CuAuBrI in Pmm2, #25 | DFT (PBEsol) | mass per unit volume: 7.179 g/cm³ | average nearest-neighbor distance: 2.544 angstrom | lattice parameter along the a axis: 4.204 angstrom | cell length b: 4.255 angstrom | lattice constant c: 6.042 angstrom | mean Br-site bond distance (CN = 4): 2.583 angstrom
ZrMoCS in P3m1, #156, P3m1 order with 50% unlike pairs | DFT (PBEsol) | mass per unit volume: 6.950 g/cm³ | average nearest-neighbor distance: 2.304 angstrom | lattice parameter along the a axis: 3.330 angstrom | lattice constant c: 23.01 angstrom
Si₃P₄ in P31c, #159 | DFT (PBEsol) | mass per unit volume: 2.483 g/cm³ | average nearest-neighbor distance: 2.240 angstrom | lattice parameter along the a axis: 9.602 angstrom | lattice constant c: 6.972 angstrom | mean P-site bond distance (CN = 3): 2.254 angstrom
GaAl2P3 in P3m1 | DFT (PBEsol) | mass per unit volume: 2.946 g/cm³ | average nearest-neighbor distance: 2.363 angstrom | lattice parameter along the a axis: 3.861 angstrom | lattice constant c: 9.456 angstrom | mean P-site bond distance (CN = 4): 2.364 angstrom
half-Heusler LaPtBi in F-43m | DFT (PBE) | mass per unit volume: 10.64 g/cm³ | average nearest-neighbor distance: 3.019 angstrom | lattice parameter along the a axis: 6.972 angstrom | mean La-site bond distance (CN = 4): 3.019 angstrom [observed: a = 6.83 Å]
chalcopyrite lithium gallium telluride | DFT (PBEsol) | mass per unit volume: 4.693 g/cm³ | average nearest-neighbor distance: 2.649 angstrom | lattice parameter along the a axis: 6.318 angstrom | lattice constant c: 11.77 angstrom | mean Li-site bond distance (CN = 4): 2.728 angstrom [observed: a = 6.338, c = 11.701 Å (chalcopyrite, 300 K, powder XRD)]
Ta₂Al₃C₄ in P6₃/mmc, #194 | DFT (PBE) | mass per unit volume: 8.018 g/cm³ | average nearest-neighbor distance: 2.060 angstrom | lattice parameter along the a axis: 3.294 angstrom | lattice constant c: 21.63 angstrom | mean Ta-site bond distance (CN = 6): 2.332 angstrom
PbHfCSn in R3m, #160 | r²SCAN+rVV10 | mass per unit volume: 9.276 g/cm³ | average nearest-neighbor distance: 2.343 angstrom | lattice parameter along the a axis: 3.472 angstrom | lattice constant c: 53.15 angstrom | average distance from the Hf site to the atoms in its nearest-neighbour shell: 2.088 angstrom
hafnium oxysulfide (HfOS) in P2₁3, #198, +0.75% biaxial strain in the (001) plane | DFT (PBEsol) | mass per unit volume: 8.371 g/cm³ | average nearest-neighbor distance: 2.226 angstrom | minimum first-shell coordination distance d_min of Hf: 2.059 angstrom | first-shell Hf bond distance (max.): 2.066 angstrom | out-of-plane strain normal to (001): -0.734 %
zinc-blende BeS in F-43m, -2% uniaxial strain along [001] | DFT (PBE) | mass per unit volume: 2.372 g/cm³ | average nearest-neighbor distance: 2.106 angstrom | minimum first-shell coordination distance d_min of Be: 2.106 angstrom | first-shell Be bond distance (max.): 2.106 angstrom | mean transverse strain ε_trans: 0.581 % [observed: unstrained BeS (cubic, F-43m): density = 2.36 g/cm³ (298 K)]
Nb6C5N in C2/m | DFT (LDA) | mass per unit volume: 8.108 g/cm³ | average nearest-neighbor distance: 2.181 angstrom | lattice parameter along the a axis: 5.416 angstrom | cell length b: 9.371 angstrom | lattice constant c: 5.407 angstrom | interaxial angle β in the conventional cell: 109.5 deg
orthorhombic platinum silicide in Pnma, #62 | DFT (PBE) | mass per unit volume: 12.05 g/cm³ | average nearest-neighbor distance: 2.437 angstrom | lattice parameter along the a axis: 5.658 angstrom | cell length b: 3.636 angstrom | lattice constant c: 5.978 angstrom | mean Pt-site bond distance (CN = 6): 2.543 angstrom [observed: density = 12.394 g/cm³ (MnP type, X-ray density), a = 5.595, b = 3.603, c = 5.932 Å (diffraction, on the paper's own axes)]
HfSnS2Se2 in Pm | PBE+D3(BJ) | mass per unit volume: 6.011 g/cm³ | average nearest-neighbor distance: 2.580 angstrom | lattice parameter along the a axis: 5.971 angstrom | cell length b: 3.681 angstrom | lattice constant c: 6.528 angstrom | interaxial angle β in the conventional cell: 91.17 deg
ZrGe₃Si₂N₈ in C2, #5 | DFT (PBEsol) | mass per unit volume: 5.053 g/cm³ | average nearest-neighbor distance: 1.782 angstrom | lattice parameter along the a axis: 9.662 angstrom | cell length b: 6.686 angstrom | lattice constant c: 6.604 angstrom | interaxial angle β in the conventional cell: 132.7 deg
C₃Si₅ in Pmm2, #25 | DFT (PBEsol) | mass per unit volume: 2.879 g/cm³ | average nearest-neighbor distance: 1.935 angstrom | lattice parameter along the a axis: 3.191 angstrom | cell length b: 3.245 angstrom | lattice constant c: 9.830 angstrom | mean C-site bond distance (CN = 4): 1.885 angstrom
hexagonal close-packed lithium | DFT (PBE) | mass per unit volume: 0.572 g/cm³ | average nearest-neighbor distance: 3.029 angstrom | lattice parameter along the a axis: 3.029 angstrom | lattice constant c: 5.071 angstrom | mean Li-site bond distance (CN = 12): 3.055 angstrom [observed: density = 0.544 g/cm³ (hcp, 78 K, X-ray diffraction), a = 3.111 Å (alpha, hcp (Mg type), below 72 K)]